Crystal, Symmetry, Case, Theory, Result, lab value
(102)-oriented orthorhombic SnNiLi surface, Pmmn, no spin, r2SCAN, surface energy σ 0.72 J m⁻², -
monoclinic AuPt5Ni26Ge29Si2B, Pm, -, r2SCAN, bulk modulus K 150 GPa, -
rock-salt magnesium selenide, -, -, r²SCAN+rVV10, net magnetization 0.00 μB/atom, -
tetragonal MgCs2F4, I4/mmm, -, "TDDFT on the F centre (PBE0, in an embedded cluster)", mean F-center absorption energy (TDDFT) 2.93 eV; photon energy hν of the lowest F-centre band component (TDDFT) 2.83 eV; splitting of the F-center band components at the TD-DFT level 0.14 eV, -
tetragonal PbCa17O18, P4/mmm, -, "the study of doping limits (r²SCAN, against HSE06's band edges)", VBM-referenced Fermi energy at the hole-doping limit -0.57 eV; n-type Fermi-level pinning position below the conduction band edge 2.15 eV, -
tetragonal ordered Hg0.5Cd0.5Te0.25Se0.75, P-4m2, -, r²SCAN+rVV10, bulk modulus K 50 GPa, -
MoS2, P63/mmc, (0001) surface, r²SCAN+rVV10, CBM depth below vacuum (semi-local functional) 4.49 eV; IE (semilocal DFT) 5.27 eV, "MoS2 (2H monolayer, P63/mmc): ionisation energy 6.02 eV (monolayer, UPS); MoS2 (P63/mmc): electron affinity 4 eV"
perovskite VCdO3, -, "double counting: following, kelvin: 600", "r²SCAN+DMFT at 600 K, paramagnetic", DMFT spectral gap in the paramagnetic state 0.0 eV, -